Calculated properties

crystal & space group & expt. & functional & remark & ΔHf [eV per atom] \\
\hline
Sn2Hg2SeTe3 & Cmmm & - & PET-OMAD-S (machine-learned potential) & - & -0.21 \\
Co5NiSe8 & F-43m & - & DFT-PBEsol & - & -0.37 \\
ordered HgS0.25Se0.25Te0.5 & I-4 & - & MACE-MPA-0 (machine-learned potential) & - & -0.17 \\
HfSnMgN & Cmcm & - & r²SCAN+rVV10 & - & -0.16 \\
Sn8Si7C & R3m & - & DFT-HSE06 & doubtful: it includes the strain energy of another functional's geometry & 0.34 \\
ZrPtSSe3 & Cm & - & DFT (LDA) & - & -0.94 \\
ordered Cd0.5Mg0.5S0.5Te0.5 & I-4m2 & - & DFT-HSE06 & doubtful: it includes the strain energy of another functional's geometry & -0.80 \\
GdPdSn & P-62m & - & DFT-HSE06 & - & -1.05 \\
Ti2NbSn & P42/mmc & - & DFT-PBEsol & - & -0.30 \\
La3HfN2 & I4/mmm & - & RPA@r²SCAN & - & -0.89 \\
ordered In0.25Al0.375Ga0.375P0.75Sb0.25 & Cm & - & vdW-DF-cx & doubtful: it includes the strain energy of another functional's geometry & -0.25 \\
ordered Ga0.8In0.2As0.4Sb0.6 & Imm2 & - & DFT-PBEsol & - & -0.15 \\
A15 Nb3Sn & Pm-3n & NbSn0.3333 (alloy, Pm-3n): formation enthalpy -21.59 kJ/mol, or -0.1678 eV/atom (298 K, Knudsen effusion mass spectrometry at high temperature) & PET-OMat-S (machine-learned potential) & - & -0.18 \\
ordered Mg0.5Zn0.5Bi2Se4 & R3m & - & DFT-r2SCAN & - & -0.52 \\
Ti4NiGaN2 & P-6m2 & - & DFT-PBEsol & - & -1.22 \\
Pb2IrBiO6 & R-3 & - & DFT-HSE06 & doubtful: a missing or small moment may come from starting with too little spin, or none & -0.80 \\